Computed values

According to DFT (PBEsol), CoCu3 [C2/c, no. 15] has an atomic volume of 11 Å³/atom.
According to PET-OMAD-S (machine-learned potential), TaNb5N6 [P-62m, no. 189] has an atomic volume of 10 Å³/atom.
Experiment gives KBr (Fm-3m) a volume of 35.69 Å³/atom (diffraction). According to PET-OMat-S (machine-learned potential), CsCl-type KBr has an atomic volume of 33 Å³/atom.
Experiment gives NiSi (Pnma) a volume of 12.10 Å³/atom (diffraction). At the PET-OMat-S (machine-learned potential) level, MnP-type NiSi (remark: doubtful: it relaxed to a cell whose proportions differ from the given one's by over 8%) shows an atomic volume of 12 Å³/atom.
According to MACE-MPA-0 (machine-learned potential), Ga2AlAs3 [Imm2, no. 44] has an atomic volume of 24 Å³/atom.
At the r2SCAN meta-GGA level, Ga3Sb2P [Cm, no. 8] shows an atomic volume of 26 Å³/atom.
At the RPBE+D3 level, In2AlGaO6 [R3, no. 146] shows an atomic volume of 11 Å³/atom.
Experiment gives LaNi2P2 (I4/mmm) a volume of 15.47 Å³/atom (diffraction). At the DFT-LDA level, LaNi2P2 [I4/mmm, no. 139] shows an atomic volume of 15 Å³/atom.
According to MACE-MPA-0 (machine-learned potential), YTaMoW3 [R3m, no. 160] has an atomic volume of 19 Å³/atom.
At the SevenNet-0 (machine-learned potential) level, Sn2SiGeO8 [Pmmm, no. 47] shows an atomic volume of 11 Å³/atom.
According to r2SCAN meta-GGA, Ca2Cl3Br [P-6m2, no. 187] has an atomic volume of 35 Å³/atom.
Experimentally, Ga2S3 (Cc) has a volume of 21.34 Å³/atom (294 K, diffraction). According to DFT (PBE), α′-Ga2S3 [Cc, no. 9] has an atomic volume of 23 Å³/atom.
According to DFT (PBE), Al3GaAs4 [P-43m, no. 215] (remark: doubtful) has an atomic volume of 24 Å³/atom.
At the r²SCAN+D3(BJ)-ATM level, HfZrO4 [Pc, no. 7] shows an atomic volume of 11 Å³/atom.
According to DFT (PBE), K5Cl3Br2 [C2/m, no. 12] has an atomic volume of 34 Å³/atom.
According to DFT (PBEsol), Bi4Se4IBr3 [Pm] has an atomic volume of 30 Å³/atom.